compound, space group, theory, result, experimental value
TiV4Ru5, P4/mmm, r²SCAN, average Bader charge of Ti 1.44 e; average Bader charge of V 1.11 e; average Bader charge of Ru -1.18 e, -
C10H12O4N2, P-1, r2SCAN+rVV10, V/N 8.5 Å^3/atom, "volume = 9.23 Å³/atom (294 K, diffraction)"
CeRhPbH2, P6_3/mmc, r²SCAN, total magnetic moment per atom 0.23 Bohr magnetons per atom, -
Y4MgZn, P4/mmm, r²SCAN, Y 4d electron count per atom (filled states) 2.3; normalized first moment of the occupied Y 4d projected density of states about EF -1.07 eV; Zn 3d electron count per atom (filled states) 9.9; normalized first moment of the occupied Zn 3d projected density of states about EF -7.18 eV, -